Compound	Space group	System	Method	Remark	Result	experimental value
Hg3GeO4	P1	-	SevenNet-l3i5+D3(BJ) (machine-learned potential)	-	atomic volume 18 Å³/atom	-
Y2SnMoO8	I-4	-	PBEsol	-	elastic modulus C33 210.0 GPa; elastic modulus C44 28.28 GPa; Voigt-Reuss-Hill Poisson ratio ν_VRH 0.396; aggregate compressional wave velocity VP 5.499 km/s; aggregate shear-wave velocity VS 2.279 km/s; elastic Debye temperature θD 332.7 K	-
BeZnSeTe	Pmm2	ε = +1.5% along [001], all other strain components zero	r2SCAN	-	energy relative to the unstrained structure 1.445 meV/atom; uniaxial stress σ (positive in tension) 1.438 GPa	-
ordered In1.5Ga0.5S2Te	P1	-	HSE06	-	calculated band gap 2.3 eV	-
ordered NiGe0.5Si0.5	Pmc21	-	MACE-MPA-0 (machine-learned potential)	-	bulk modulus B0 148 GPa	-
γ-Si3N4	Fd-3m	-	PBEsol	without LO-TO splitting	highest phonon wavenumber at q = 0 (without LO–TO splitting) 953 1/cm	Si3N4 (P63/m): highest zone-centre phonon 1047 cm⁻¹ (Raman)
La4SnS3	I4/mmm	-	r2SCAN	-	average DOS within approximately ±0.4 eV of the Fermi level 0.443 states/eV per atom; maximum zone-centre vibrational frequency of the computational cell 250.9 1/cm	-
YCo3B2	P6/mmm	under 20 GPa	HSEsol	-	softest optical mode frequency at q = 0 (negative if unstable) 187.3 1/cm	-
ordered In0.75Ga0.25Te0.5Se0.5	R3m	-	optB86b-vdW	doubtful: it includes the strain energy of another functional's geometry	E_form -0.3 eV/atom	-
TiAl3	Pm-3m	under 12 GPa	EAM (force field)	without LO-TO splitting	highest phonon wavenumber at q = 0 (without LO–TO splitting) 350 1/cm	-
Fe3Co4Ge	P4/mmm	at 8 GPa	vdW-DF2	-	net spin moment 1.8 μB per atom	-
TaVN2	Pmma	-	MACE-MPA-0 (machine-learned potential)	-	atomic volume 10 Å³/atom	-